Simulation summary

At the RPBE level, TaSbV₂O₁₀ in No. 75 (+1.6% biaxial strain in the (001) plane) (remark: doubtful) shows a hole effective mass (harmonic mean over directions) of 1.933 m_0.
When PtSb (NiAs type, P63/mmc) at ambient pressure is measured, a = 4.13, c = 5.482 Å. According to DFT (LDA), PtSb in No. 194 (at 7.5 GPa) (remark: doubtful) has a length of lattice vector c of 5.374 angstrom.
At the SCAN level, PtCuAl in No. 69 shows a volume per atom of 15.4 Å³ per atom.
According to RPBE, Be₅Sc in No. 191 (-1.5% biaxial strain in the (0001) plane, other dimensions held) has a computed band gap of 0.00 eV.
In experiments on unstrained Ba2MgWO6 (Fm-3m), the volume is 13.35 Å³/atom (diffraction). At the CHGNet 0.3.0 (machine-learned potential) level, double perovskite Ba₂MgWO₆ in No. 225 (-0.8% biaxial strain in the (001) plane) shows a volume per atom of 13.8 Å³ per atom.
As measured, unstrained ZnO (wurtzite, P63mc) has a band gap of 3.2 eV. According to HSE06@PBE, ZnO (+0.75% biaxial strain in the (0001) plane) has a computed band gap of 2.44 eV.
According to DFT-PBEsol, BaI₂ in No. 62 (remark: without LO-TO splitting) has a highest-frequency Γ mode without LO–TO splitting of 109 cm-1.
At the DFT-r2SCAN level, HfV₃O₈ in No. 47 (on the lattice of TiV3O8) shows a computed band gap of 0.00 eV.
At the MACE-MPA-0 (machine-learned potential) level, Ca2FeI6 in Fm-3m shows a volume per atom of 36.4 Å³ per atom.
According to Stillinger-Weber (force field), ordered ZnS₀.₂₅Se₀.₅Te₀.₂₅ in No. 82 has a frequency of the lowest Γ-point optical mode (negative values denote imaginary frequencies) of 113.2 cm-1.
At the DFT-PBE level, BTaC2 in P63mc (remark: doubtful: the gap is so narrow that the bands may be crossed or inverted) shows a computed lowest direct band-gap energy E_dir of 0.093 eV.
At the SevenNet-l3i5 (machine-learned potential) level, YRe2SiC in Cmcm shows a volume per atom of 15.8 Å³ per atom.
According to DFT-PBEsol, Sr₂TiPbO₆ in No. 225 (remark: doubtful) has a hole effective mass (harmonic mean over directions) of 1.118 m_0.
According to DFT-r2SCAN, ordered Sn₀.₂₅Si₀.₂₅Ge₀.₅ in No. 115 (remark: without LO-TO splitting) has a highest-frequency Γ mode without LO–TO splitting of 380 cm-1.
According to MACE-MPA-0 (machine-learned potential), ordered Zr₀.₅Hf₀.₅O₂ in No. 119 has a second-order elastic constant C44 of 19.99 GPa, an isotropic Poisson ratio (VRH) of 0.390, a longitudinal wave speed cL in a polycrystal of 5.772 km s⁻¹, a transverse elastic wave velocity in the polycrystal of 2.453 km s⁻¹ and a Debye temperature derived from elastic moduli of 337.5 K.
According to DFT-PBE, SnGeSeTe in Amm2 (-2.25% biaxial strain in the (001) plane) has a volume per atom of 27.6 Å³ per atom.
At the DFT-PBEsol level, Zr₂VN₃ in No. 12 shows a mean density of states in a window of roughly ±0.4 eV centred on EF of 0.467 states/eV per atom and a max. atomic spin moment ms of 1.297 μB.
At the AM05 level, Ag3Al in Fm-3m shows a computed band gap of 0.00 eV.
In the lab, unstrained NbCo2 (Fd-3m) shows a volume of 12.95 Å³/atom (diffraction). At the DFT-PBEsol level, NbCo2 in Fd-3m (-0.5% biaxial strain in the (111) plane) shows a volume per atom of 12.1 Å³ per atom.
At the DFT-PBEsol level, CsFe₂SiAs in No. 107 (spins ferromagnetic) shows a volume per atom of 20.9 Å³ per atom.
According to PBEsol+D3(BJ), Zn₃Te₂S in No. 36 (remark: doubtful: it includes the strain energy of another functional's geometry) has a formation energy of -0.47 eV per atom.
According to DFT-r2SCAN, TiNbGe2Si2 in F222 (on the lattice of TiVGe2Si2) has a mean density of states in a window of roughly ±0.2 eV centred on EF of 0.231 states/eV per atom.
According to MS2, an isolated sheet of HfSTe (+0.5% biaxial strain in its plane) (remark: doubtful) has a mean density of states in a window of roughly ±0.2 eV centred on EF of 0.160 states/eV per atom.
According to PBE+D3(BJ), CdCl₂ in No. 166 (+2% biaxial strain in the (0001) plane) has a lattice strain perpendicular to the (0001) planes of -2.013 %.
As measured, unstrained KTa0.5Nb0.5O3 (alloy) has a band gap of 3.6 eV. According to DFT-PBEsol, K2TaNbO6 in R3m (-4.5% biaxial strain in the (11-20) plane) has a computed band gap of 2.13 eV.
According to RPBE, TaWMo₂ in No. 10 (-2% biaxial strain in the (001) plane) has a mean density of states in a window of roughly ±0.2 eV centred on EF of 0.430 states/eV per atom, an average Fermi velocity of 7.241 10⁵ m/s, a ΔE vs. the undeformed cell of 17.12 meV atom⁻¹ and an average in-plane stress (tensile positive) of -8.297 GPa.
At the SevenNet-l3i5 (machine-learned potential) level, BaMg₂Bi₂ in No. 164 shows a second-order elastic constant C44 of 12.79 GPa, an isotropic Poisson ratio (VRH) of 0.353, a longitudinal wave speed cL in a polycrystal of 2.827 km s⁻¹, a transverse elastic wave velocity in the polycrystal of 1.346 km s⁻¹ and a Debye temperature derived from elastic moduli of 137.6 K.
At the LDA (VWN) level, a sheet of YCl3 shows a computed lowest direct band-gap energy E_dir of 4.931 eV.
According to DFT-r2SCAN, ordered YRe₂Si₀.₅Ge₀.₅C in No. 38 (-2.4% biaxial strain in the (001) plane) has a volume per atom of 15.4 Å³ per atom.
According to DFT-PBE, Ce₃Sn in No. 221 has a net magnetic moment μ of 0.73 μB/atom.
According to DFT-PBEsol, Fe₂Co₃Ga in No. 123 (-3% biaxial strain in the (100) plane) has a mean density of states in a window of roughly ±0.2 eV centred on EF of 0.590 states/eV per atom, a spin polarization near the Fermi level of -37.72 %, a max. atomic spin moment ms of 2.688 μB and an average in-plane stress (tensile positive) of -6.741 GPa.
At the DFT-r2SCAN level, ScAlN2 in R-3m (remark: doubtful: it includes the strain energy of another functional's geometry) shows an energy relative to the ordered P4/mmm structure of -115.9 meV atom⁻¹.